First-principles data

| compound | space group | system | method | remark | result | measured |
|---|---|---|---|---|---|---|
| IrRhZnAl | F-43m, cubic | - | r²SCAN-L | - | average DOS within approximately ±0.2 eV of the Fermi level 0.257 states/eV per atom; mean Fermi velocity ⟨vF⟩ 8.924 10⁵ m/s | - |
| Cs4TlBr5 | I4, tetragonal | - | DFT (r2SCAN) | - | static dielectric constant ε0 8 | - |
| W5Ru3 | P-4m2, tetragonal | - | PET-MAD-S 1.6 (machine-learned potential) | - | heat of formation 0.1 eV atom⁻¹ | - |
| SrCaAlTaO6 | F-43m, cubic | - | DFT-PBEsol | - | cell volume per atom 11 A^3/atom | - |
| HfTi3Sn2C6 | P3m1, trigonal | - | PET-MAD-S 1.6+D3(BJ) (machine-learned potential) | without LO-TO splitting | highest Γ-point phonon frequency 730 1/cm | - |
| Ni4Sn5Ge3 | P-43m, cubic | +2.4% uniaxial strain along [001] | rMS-RPBEl | doubtful | average DOS within approximately ±0.4 eV of the Fermi level 0.380 states/eV per atom | - |
| CsSnS3 | P-1, triclinic | - | PET-OMat-S (machine-learned potential) | - | cell volume per atom 34 A^3/atom | - |
| Ca2STe | R-3m, rhombohedral | - | DFT (LDA) | - | cell volume per atom 25 A^3/atom | - |
| NbV3Ni2 | Fmm2 | on the lattice of Ta3NbNi2 | r²SCAN+rVV10 | - | average DOS within approximately ±0.2 eV of the Fermi level 1.189 states/eV per atom | - |
| MgLa2TiO6 | C2/m | +1.2% uniaxial strain along [001] | DFT (r2SCAN) | without LO-TO splitting | highest Γ-point phonon frequency 720 1/cm | unstrained MgLa2TiO6 (P21/c): highest zone-centre phonon 722.2 cm⁻¹ (powder, Raman) |
| WAl4 | I4/m, tetragonal | - | hybrid DFT (HSE06) | - | calculated E_gap 0.0 eV | - |
| Pb4Te2Br3Cl | Cm, monoclinic | - | MS-B86bl | doubtful: it includes the strain energy of another functional's geometry | heat of formation -0.7 eV atom⁻¹ | - |